Computed values

r²SCAN gives RbPb2F5 in Cccm a volume of 20.6 Å³ per atom.
r2SCAN+rVV10 predicts that UO2F2 (uranyl difluoride) in R-3m has a volume of 15.3 Å³ per atom. As measured, it has a volume of 16.03 Å³/atom (diffraction).
r²SCAN predicts that the (10-11) surface of AlB2-type titanium diboride has a surface energy of 3.24 J/m².
HSE predicts that InAl3N4 in Pm has a theoretical band gap of 3.36 eV.
Our DFT code (PBE) predicts that the iron Σ5(210) tilt boundary with beryllium as a segregated impurity has a segregation energy of -0.996 eV per solute, an embrittling potency of -0.517 eV per solute, a segregation energy of the least bound solute of -0.996 eV and a boundary expansion of 0.682 Å.
r2SCAN+rVV10 gives Zr2Nb2Tl2C3 in P-3m1 a volume of 15.9 Å³ per atom.
r²SCAN gives the (0001) surface of KTh2ZrAs4 in R-3m (another termination) a surface energy of 0.85 J/m².
VASP (PBEsol with hybrid band edges) gives SnS with 25% SnSe, doped with 10^18.4 cm⁻³ Na, grown at 300 °C with anion share 1 a log10 of the holes per cm³ of 18.48 and a supersaturation of -0.288 eV.
r²SCAN predicts that DyIr3B2 in P6/mmm has a volume of 13.3 Å³ per atom.
r²SCAN predicts that the (100) surface of BaAuBi in F-43m has a surface energy of 0.36 J/m².
r²SCAN gives the (001) surface of ScGeO2N in C2/m an ionisation energy by the slab's functional of 6.72 eV and an electron affinity by the slab's functional of 3.20 eV.
r²SCAN predicts that LaRh2B2 in Fddd has a volume of 15.1 Å³ per atom.
r²SCAN predicts that Ba3Sc2O5Se in P4/mmm has a hole self-trapping energy of 0.14 eV and a depth of the self-trapped hole's level of 1.07 eV.
r²SCAN gives CaLaSi in P63/mmc a volume of 27.2 Å³ per atom.
r2SCAN+rVV10 predicts that the (111) surface of fluorite-type PtSn2 in Fm-3m has a work function of 4.32 eV.
r2SCAN+rVV10 predicts that Be3Te2I2 in I-42d has a volume of 25.9 Å³ per atom.